Simulation summary

According to DFT-r2SCAN, SrRu2O4 [P-1, no. 2] has a magnetic moment of 0.00 μB/atom.
According to DFT-r2SCAN, the (11-22) face of BaReO3 [P63/mmc, no. 194] has a surface energy of 1.20 J/m2.
At the r²SCAN+DMFT at 600 K with J = 0.55 eV and a fixed double counting level, Ti4Mn2AlC5 [P63/mmc, no. 194] (j: 0.55, double counting: fixed, bands: r2scan, kelvin: 600) shows a magnetic ions' share of the states at the poorer edge of the gap by DMFT, taken as 0 if there is no gap or a wide band sets it of 0.00 %.
According to r²SCAN+U, Na3CoO4 [Pmn21, no. 31] has a formation energy of -1.29 eV/atom.
According to r²SCAN+U+rVV10, Fe(OH)3·H2O [R3, no. 146] has a shear modulus of 31 GPa and a Young's modulus of 77 GPa.
At the DFT-HSE06 level, Mg3IrO6 [Ia-3, no. 206] shows a largest atomic moment of 1.26 μB, a magnetisation of 0.00 T and a lead of parallel spins over the best other order of -37 meV per magnetic atom.
At the r²SCAN+rVV10 level, Lu2SnO4 [Pmmn, no. 59] shows a magnetic moment of 0.00 μB/atom.
According to DFT-r2SCAN, KW4O12 [Im-3m] has a formation energy of -2.32 eV/atom.
According to DFT-r2SCAN, Mo3MnFe2NH2 [Fd-3m, no. 227] has a bulk modulus of 216 GPa.
At the r²SCAN+rVV10 level, In5As4P [I4/m, no. 87] shows a formation energy of -0.15 eV/atom.
According to r²SCAN+rVV10, Rh2WO7 [P21/c, no. 14] has a formation energy of -1.46 eV/atom.
At the DFT-r2SCAN level, the (201) face of Nb6BeSn [Pm-3, no. 200] shows a work function of 3.93 eV.
At the DFT-r2SCAN level, MnCo3 [Fm-3m, no. 225] shows a magnetic moment of 2.27 μB/atom. Experimentally, Co0.75Mn0.25 (alloy, Fm-3m) has a saturation moment per atom of 0.5 μB (magnetisation).
According to DFT-r2SCAN, the (0001) surface of CaMnBeP2 [P-3m1] has a surface energy of 0.76 J/m2.
According to DFT-PBEsol, LaTiN2 [P4/nmm, no. 129] has a density of 6.38 g/cm³, an energy above competing phases of 63 meV/atom and a states at Fermi level of 0.34 per eV per atom.
According to DFT-r2SCAN, Mg3Cd2O5 [P4/nmm, no. 129] has a density of 5.68 g/cm³, an energy above competing phases of 65 meV/atom, a cohesive energy of 4.37 eV/atom and a states at Fermi level of 0.01 per eV per atom.
According to DFT-HSE06, Zn4O2NF [Cmcm, no. 63] has a theoretical band gap of 2.28 eV.
According to r²SCAN+U, Fe3AsO6 [R3] has a magnetic moment of 0.00 μB/atom.
According to DFT-r2SCAN, SrMg5Ge3 [P63/mmc, no. 194] has a formation energy of -0.18 eV/atom.
According to r²SCAN+rVV10, Sc2Te2S [C2/m, no. 12] has a theoretical least direct gap of 0.56 eV.
At the r²SCAN+U level, Na2CuO2 [Immm, no. 71] shows a volume of 13.0 Å³/atom.
According to DFT-r2SCAN, TiMoMnAl [F-43m] has a volume of 15.0 Å³/atom.
At the r²SCAN+rVV10 level, CuAuGeSe3 [Pna21, no. 33] shows a formation energy of -0.18 eV/atom.
According to r²SCAN+rVV10, MnBe2Sb [P21, no. 4] has a largest atomic moment of 4.02 μB, a magnetisation of 0.00 T and a size of the spin polarisation at Fermi level of 0.00 %.
At the DFT-r2SCAN level, MgF2 [P63/mmc, no. 194] (NM calculation) shows a formation energy of -3.42 eV/atom. In the lab, MgF2 (P42/mnm) shows a formation enthalpy of -1124 kJ/mol (quoted CODATA key value).
At the DFT-r2SCAN level, Sr3Zr2O7 [I4/mmm, no. 139] shows a volume of 15.0 Å³/atom.
At the HSE06 with spin-orbit coupling level, NaGaSn7 [P-43m, no. 215] shows a band gap by HSE06 with spin-orbit coupling of 0.00 eV and an inversion energy by HSE06 (negative if inverted) of -0.54 eV.
According to rev-vdW-DF2, SnSiSe3 [P21/m, no. 11] has a volume of 26.6 Å³/atom.
At the AFQMC on the volume (with the RPA's size correction) level, Mg2Be2ON2 [R-3m, no. 166] shows a volume by AFQMC of 8.12 Å³ per atom, a correction by AFQMC to the volume of 0.7 % and a bulk modulus by AFQMC of 183 GPa.
At the DFT-r2SCAN level, YGe2N3 [Cmce] shows a theoretical least direct gap of 2.00 eV.
According to rev-vdW-DF2, BiSbCl8 [Pnma] has a formation energy of -0.91 eV/atom.
According to DFT-r2SCAN, TiB [Pnma, no. 62] has a magnetic moment of 0.00 μB/atom.